{"formula": "Ag-Cu-Sn compound Ag₅CuSn₂", "sg": "Pm", "case": "-0.5% uniaxial strain along [001]", "xc": "PBEsol", "computed E_gap [eV]": 0.00}
{"formula": "copper aluminum bromide CuAlBr₄", "sg": "Cmmm", "xc": "PET-OMAD-S+D3(BJ) (machine-learned potential)", "volume [Å³ per atom]": 22.8, "expt.": "CuAlBr4 (P-42c): volume = 29.04 Å³/atom (293 K, diffraction)"}
{"formula": "TiSiO4", "sg": "I41md", "xc": "PBE", "lattice parameter a [Å]": 6.249, "unit cell dimension c [Å]": 5.746, "calculated density [g/cc]": 4.143, "avg. NN distance rNN [Å]": 1.803, "d_min(O–first shell) [Å]": 1.753, "longest O bond length in the first coordination shell [Å]": 1.979}
{"formula": "Al-Cu compound AlCu", "sg": "P4/mmm", "xc": "PBEsol", "lattice parameter a [Å]": 2.818, "unit cell dimension c [Å]": 3.282, "calculated density [g/cc]": 5.768, "avg. NN distance rNN [Å]": 2.581, "d_min(Cu–first shell) [Å]": 2.581, "longest Cu bond length in the first coordination shell [Å]": 2.818, "expt.": "AlCu (body-centered orthorhombic): density = 5.13 g/cm³"}
{"formula": "Fe-Co-Pd-Ni compound Fe₃CoPdNi", "sg": "Cm", "case": "+1.2% uniaxial strain along [001]", "xc": "PBEsol", "total magnetic moment per atom [μ_B/atom]": 1.73}
{"formula": "ordered Ta₀.₅Nb₀.₅W", "sg": "Pmmm", "xc": "LDA", "DOS within ~0.2 eV of EF [states/eV per atom]": 0.624, "average Fermi velocity [10⁵ m/s]": 7.048}
{"formula": "Li₄BN₂Cl", "sg": "P4/mmm", "xc": "PET-OMAD-S (machine-learned potential)", "lowest q = 0 optical phonon frequency ν_opt (minus sign if imaginary) [cm⁻¹]": 173.8}
{"formula": "ordered CdS₀.₅Se₀.₅", "sg": "P3m1", "case": "-1.5% biaxial strain in the (0001) plane", "xc": "HSE06@PBE", "computed lowest direct bandgap [eV]": 1.589}
{"formula": "zinc-blende CuCl", "case": "started as zinc blende", "xc": "GW (G₀W₀@PBE)", "computed lowest direct bandgap [eV]": 1.693, "expt.": "band gap = 3.4 eV (4 K)"}
{"formula": "ruthenium nickel silicide RuNi₃Si₂", "sg": "P3̄m1", "xc": "SevenNet-0 (machine-learned potential)", "formation energy per atom [eV atom⁻¹]": -0.51}
{"formula": "gadolinium lutetium oxide GdLuO₃", "sg": "P3m1", "case": "on the lattice of LaLuO3", "xc": "PBE", "largest local spin magnetic moment μ_spin [μB]": 6.771}
{"formula": "tantalum nitride TaN", "sg": "P6₃mc", "xc": "PBE", "DOS within ~0.2 eV of EF [states/eV per atom]": 0.206, "average Fermi velocity [10⁵ m/s]": 3.236}
{"formula": "10H-ZnS", "sg": "P6₃mc", "case": "+2.4% uniaxial strain along [0001]", "xc": "PBE", "volume [Å³ per atom]": 20.4, "expt.": "unstrained ZnS (10-layer polytype, P63mc): volume = 19.76 Å³/atom (diffraction)"}
{"formula": "Pb₂TeSeO₆", "sg": "Pm", "xc": "SevenNet-l3i5 (machine-learned potential)", "volume [Å³ per atom]": 17.7}
{"formula": "tetragonal KHF₂", "case": "+1.5% uniaxial strain along [110], other dimensions held", "xc": "PBEsol", "E(ε) − E(0) [meV/atom]": 0.161, "uniaxial tensile stress (negative in compression) [GPa]": 0.896}
{"formula": "ordered Si₀.₅Ge₀.₅", "sg": "Cm", "case": "at 0.5 GPa", "xc": "Tersoff (force field)", "remark": "without LO-TO splitting", "highest phonon wavenumber at q = 0 (without LO–TO splitting) [cm⁻¹]": 515, "expt.": "Si0.5Ge0.5 (diamond-type random alloy, Fd-3m): highest zone-centre phonon = 490 cm⁻¹ (film, 300 K, Raman scattering)"}
{"formula": "Zn2SSe", "sg": "P-4m2", "case": "+3% biaxial strain in the (100) plane", "xc": "PET-MAD-S 1.6 (machine-learned potential)", "E(ε) − E(0) [meV/atom]": 15.01, "average in-plane stress (tensile positive) [GPa]": 3.693}
{"formula": "gallium aluminum antimonide GaAl₂Sb₃", "sg": "P3m1", "case": "+1.6% biaxial strain in the (10-10) plane", "xc": "PET-OMAD-S+D3(BJ) (machine-learned potential)", "volume [Å³ per atom]": 28.5}
{"formula": "Sr2Pb2O3S", "sg": "Fmm2", "xc": "HSE06@PBE", "computed lowest direct bandgap [eV]": 1.278}
{"formula": "TiWO5", "sg": "Pm", "case": "+2% biaxial strain in the (001) plane", "xc": "r2SCAN+rVV10", "computed lowest direct bandgap [eV]": 1.776}
{"formula": "sodium scandium zirconium oxide NaScZr₂O₆", "sg": "I4̄2m", "xc": "PW91", "directionally averaged hole effective mass (harmonic mean) [m0]": 1.287}
{"formula": "copper zinc tin sulfide Cu₂ZnSnS₄", "sg": "I4̄2m", "xc": "PBEsol", "lattice parameter a [Å]": 5.379, "unit cell dimension c [Å]": 10.78, "calculated density [g/cc]": 4.679, "avg. NN distance rNN [Å]": 2.305, "expt.": "a = 5.427, c = 10.848 Å (kesterite, powder, X-ray diffraction), density = 4.54 g/cm³ (kesterite, powder, measured density, not X-ray, direct density measurement)"}
{"formula": "Ta-Cu-Ni-Al compound Ta₂CuNiAl₈", "sg": "P4/mmm", "xc": "SevenNet-l3i5 (machine-learned potential)", "K0 [GPa]": 119}
{"formula": "delafossite PtCoO₂", "case": "+2% uniaxial strain along [0001]", "xc": "PBEsol", "lattice parameter a [Å]": 2.790, "unit cell dimension c [Å]": 18.09, "calculated density [g/cc]": 11.69, "avg. NN distance rNN [Å]": 1.925, "d_min(Pt–first shell) [Å]": 2.020, "longest Pt bond length in the first coordination shell [Å]": 2.020, "expt.": "unstrained PtCoO2 (delafossite, R-3m): a = 2.82, c = 17.8 Å"}
{"formula": "Ir-Ga compound Ir₃Ga", "sg": "Pm3̄m", "xc": "PBEsol", "computed E_gap [eV]": 0.00}
{"formula": "KSrCoO3", "sg": "Cmce", "xc": "PBE+U", "lattice parameter a [Å]": 5.690, "b-axis lattice constant [Å]": 11.26, "unit cell dimension c [Å]": 12.24}
{"formula": "Ca-Ga compound CaGa₆", "sg": "Pm3̄m", "xc": "PBEsol", "formation energy per atom [eV atom⁻¹]": 0.20}
{"formula": "ordered AlP₀.₅As₀.₅", "sg": "R3m", "case": "+2% biaxial strain in the (0001) plane", "xc": "PET-MAD-S 1.6 (machine-learned potential)", "volume [Å³ per atom]": 22.4}
{"formula": "Mg3PAs", "sg": "Pmm2", "case": "-1.5% biaxial strain in the (010) plane", "xc": "PBEsol", "remark": "doubtful", "static εr": 12.8}
{"formula": "cubic double perovskite Pb₂ScNbO₆", "xc": "PBEsol", "calculated density [g/cc]": 8.114, "avg. NN distance rNN [Å]": 2.164, "lattice parameter a [Å]": 8.096, "average Sc-site bond length (6 nearest neighbors) [Å]": 2.070}
{"formula": "NiSbP", "sg": "P213", "xc": "PBE", "volume [Å³ per atom]": 16.9}
{"formula": "Ni-Mn-Cu compound Ni₄MnCu₃", "sg": "I4/mmm", "case": "+0.5% biaxial strain in the (001) plane", "xc": "PBE", "lattice parameter a [Å]": 5.153, "unit cell dimension c [Å]": 6.965, "calculated density [g/cc]": 8.626, "avg. NN distance rNN [Å]": 2.520, "d_min(Mn–first shell) [Å]": 2.520, "longest Mn bond length in the first coordination shell [Å]": 2.577}